{"compound": "TlBH₄ (thallium borohydride)", "space_group": "P4/nmm", "method": "hybrid DFT (HSE06)", "calculated band gap [eV]": 3.79}
{"compound": "Cs₂GeV₂O₈", "space_group": "P-3", "method": "r²SCAN+rVV10", "calculated band gap [eV]": 3.61}
{"compound": "Ni3ZnGaGe", "space_group": "P-6m2", "method": "DFT (r2SCAN)", "calculated band gap [eV]": 0.00}
{"compound": "Cs₂KSb", "space_group": "F-43m", "method": "hybrid DFT (HSE06)", "calculated band gap [eV]": 1.42}
{"compound": "Ra₂IBrF₂", "space_group": "P4mm", "system": "start: r²SCAN", "method": "GW (G₀W₀@r²SCAN)", "calculated band gap [eV]": 6.85}
{"compound": "Mn₃SeS₂", "space_group": "Imm2", "method": "HSE06+D3", "calculated band gap [eV]": 3.09}
{"compound": "NaSbO₃ (sodium antimonate)", "space_group": "R-3c", "method": "DFT (r2SCAN)", "calculated band gap [eV]": 1.93, "expt.": "NaSbO3 (ilmenite, R-3): band gap = 3.6 eV"}
{"compound": "V₂O₅ (vanadia)", "space_group": "C2", "method": "DFT (r2SCAN)", "calculated band gap [eV]": 1.44, "expt.": "V2O5 (orthorhombic Pmmn): optical gap = 2.11 eV (powder, 300 K, UV-vis diffuse reflectance)"}
{"compound": "Cs2NiI6", "space_group": "I4/mmm", "method": "HSE06 with spin-orbit coupling", "calculated band gap [eV]": 0.75}
{"compound": "Cs₂SrSnBr₆", "space_group": "I4/m", "method": "hybrid DFT (HSE06)", "calculated band gap [eV]": 4.00}
{"compound": "NaN₃ (sodium azide)", "space_group": "P6₃/mmc", "method": "hybrid DFT (HSE06)", "calculated band gap [eV]": 5.26}
{"compound": "As2O", "space_group": "Pmn21", "method": "hybrid DFT (HSE06)", "calculated band gap [eV]": 1.42}
{"compound": "TcAs", "space_group": "P2₁3", "method": "DFT (r2SCAN)", "calculated band gap [eV]": 0.72}
{"compound": "RbAu₃S₂", "space_group": "P-3m1", "method": "DD-r²SCANH with spin-orbit coupling", "calculated band gap [eV]": 2.58}
{"compound": "Er₄YAl₁₅", "space_group": "R-3m", "method": "DFT (r2SCAN)", "remark": "4f levels left out", "calculated band gap [eV]": 0.00}
{"compound": "Ag₂ZnBr₃Cl", "space_group": "Pmn2₁", "method": "TASK", "calculated band gap [eV]": 3.69}
{"compound": "orthorhombic potassium thioantimonate", "method": "hybrid DFT (HSE06)", "calculated band gap [eV]": 3.40}
{"compound": "CaSbI₂", "space_group": "P-3m1", "method": "hybrid DFT (HSE06)", "calculated band gap [eV]": 1.24}
{"compound": "CaInSeBr3", "space_group": "P3m1", "method": "r²SCAN+rVV10", "calculated band gap [eV]": 1.92}
{"compound": "TiNbS₆", "space_group": "Pm", "method": "r²SCAN+D4", "calculated band gap [eV]": 0.09}
{"compound": "BiBr₂Cl", "space_group": "C2/m", "method": "hybrid DFT (HSE06)", "calculated band gap [eV]": 3.60}
{"compound": "InGaSeS", "space_group": "P-6m2", "method": "hybrid DFT (HSE06)", "calculated band gap [eV]": 1.62}
{"compound": "Sc₂NS", "space_group": "R-3m", "method": "DFT-PBEsol", "calculated band gap [eV]": 0.00}
{"compound": "ZrTi2O3", "space_group": "P-6", "method": "DFT (r2SCAN)", "calculated band gap [eV]": 0.00}
{"compound": "delafossite AgRhO₂", "method": "evGW0", "calculated band gap [eV]": 1.28, "expt.": "band gap = 1.7 eV (powder, diffuse reflectance)"}
{"compound": "SnP₂S₇", "space_group": "C2", "method": "r²SCAN+rVV10", "calculated band gap [eV]": 1.72}
{"compound": "CsBr₂Cl (cesium dibromochloride)", "space_group": "P2/m", "method": "hybrid DFT (HSE06)", "calculated band gap [eV]": 3.10}
{"compound": "SrBrO2(ClO2)", "space_group": "Cm", "method": "DFT (r2SCAN)", "calculated band gap [eV]": 1.92}
{"compound": "Ca2Si", "space_group": "Fm-3m", "method": "DD-r²SCANH", "calculated band gap [eV]": 1.19, "expt.": "Ca2Si (Pnma): band gap = 0.9 eV (298 K)"}
{"compound": "GeTe (germanium monotelluride)", "space_group": "Pnma", "method": "r²SCAN+rVV10", "calculated band gap [eV]": 0.30, "expt.": "GeTe (amorphous): optical gap = 0.7 eV (298 K, Tauc gap)"}
{"compound": "In₃Se₃Cl", "space_group": "P3m1", "method": "HSE06+D3", "calculated band gap [eV]": 1.20}
{"compound": "YInSb2O8", "space_group": "P2/c", "method": "an optimally tuned hybrid with spin-orbit coupling", "calculated band gap [eV]": 4.51}